r2SCAN predicts that HgZn3SSe3 (Cm) (+1.2% biaxial strain in the (001) plane) has a volume of 23.7 Å^3/atom.
PBEsol gives Sc6NiPt3Cu6 (P-6) (at 3 GPa) a volume of 16.0 Å^3/atom.
HSE12s+SOC predicts that Ba4SbO6 (R-3c) has a volume of 18.5 Å^3/atom.
PBEsol gives YAu$_{2}$GaAl (#129) (-1.6% (001) biaxial strain) a volume of 19.2 Å^3/atom.
r2SCAN+rVV10 predicts that C$_{16}$H$_{20}$S$_{2}$ (#2) has a volume of 9.0 Å^3/atom.
SevenNet-0 (machine-learned potential) predicts that CaSnS$_{3}$ (#221) (at 12 GPa) has a volume of 21.6 Å^3/atom.
r2SCAN gives CdSc$_{2}$Zr (#123) (+2.25% (001) biaxial strain) a volume of 23.3 Å^3/atom.
PBEsol gives RhNiAgIn$_{3}$ (#38) (+1% (001) biaxial strain) a volume of 16.9 Å^3/atom.
optPBE-vdW gives CO (carbon monoxide) (#216) a volume of 10.6 Å^3/atom.
MACE-MPA-0 (machine-learned potential) predicts that Cs2MgH4 (I4/mmm) has a volume of 19.5 Å^3/atom. As measured, Cs2MgH4 (Pnma) has a volume of 23.59 Å³/atom (diffraction).
LDA predicts that BaMgAl$_{3}$ (#119) has a volume of 23.7 Å^3/atom.
SevenNet-l3i5 (machine-learned potential) predicts that Nb$_{5}$Ir$_{7}$ (#25) (at 8 GPa) has a volume of 15.5 Å^3/atom.
PBEsol predicts that HfTi$_{3}$CrC$_{5}$ (#160) (-1.5% (0001) biaxial strain) has a volume of 9.8 Å^3/atom.
PET-OMat-S (machine-learned potential) predicts that Nb$_{6}$IrCo (#139) has a volume of 17.0 Å^3/atom.
TPSS predicts that rocksalt magnesium telluride (+1% uniaxial strain parallel to [001]) has a volume of 26.7 Å^3/atom. Measurements on unstrained MgTe (P63mc) find a volume of 33.00 Å³/atom (diffraction).
PBEsol predicts that AgAlO$_{2}$ (silver aluminate) (#33) has a volume of 12.6 Å^3/atom. Experimentally, AgAlO2 (Pna21) has a volume of 12.73 Å³/atom (diffraction).
PBEsol predicts that BaTi$_{2}$AlO$_{6}$ (#8) has a volume of 11.0 Å^3/atom.
SevenNet-0 (machine-learned potential) predicts that ordered TaMo$_{0.5}$W$_{0.5}$Co$_{4}$ (#115) has a volume of 12.4 Å^3/atom.
HSE06 gives Cs2BaCd2S4 (C2/m) a volume of 32.8 Å^3/atom.
r2SCAN gives Hg$_{3}$Cd$_{3}$SSe$_{5}$ (#156) a volume of 28.7 Å^3/atom.
PBEsol predicts that MoAg$_{2}$ (#71) has a volume of 16.1 Å^3/atom.
PET-OMat-S (machine-learned potential) gives AuCrS₂ (P2/c) (remark: not the ground state) a volume of 18.9 Å^3/atom. In the lab, AuCrS2 (R3m) shows a volume of 18.78 Å³/atom (diffraction).
PBEsol predicts that SrNi$_{2}$P$_{2}$ (#139) (-1.2% (110) biaxial strain) has a volume of 15.7 Å^3/atom.
PET-OMAD-S (machine-learned potential) gives PbGe$_{2}$Si$_{5}$ (#25) (-1.2% uniaxial strain parallel to [001]) a volume of 22.6 Å^3/atom.
r2SCAN gives TaV$_{2}$Si$_{6}$ (#21) (+3% (001) biaxial strain) a volume of 13.9 Å^3/atom.
PBEsol predicts that Cu6NbVTe8 (P-4m2) has a volume of 24.8 Å^3/atom.
r2SCAN+D3(BJ) predicts that ZnAs$_{2}$F$_{12}$ (#2) (at 1.5 GPa) has a volume of 11.3 Å^3/atom.
PBEsol+D3(BJ) predicts that Ga3AlSe3S (P3m1) (at 1.5 GPa) has a volume of 21.8 Å^3/atom.
PBEsol predicts that Ba$_{4}$Hf$_{3}$O$_{10}$ (#139) has a volume of 15.1 Å^3/atom.
PBEsol predicts that Y$_{4}$Hf$_{3}$ (#139) (+3% (001) biaxial strain) has a volume of 26.8 Å^3/atom.
PET-OMat-S (machine-learned potential) gives MgV$_{2}$P$_{2}$O$_{10}$ (#12) a volume of 12.2 Å^3/atom.
PBEsol gives Nb$_{3}$TaC$_{3}$ (#160) a volume of 12.2 Å^3/atom.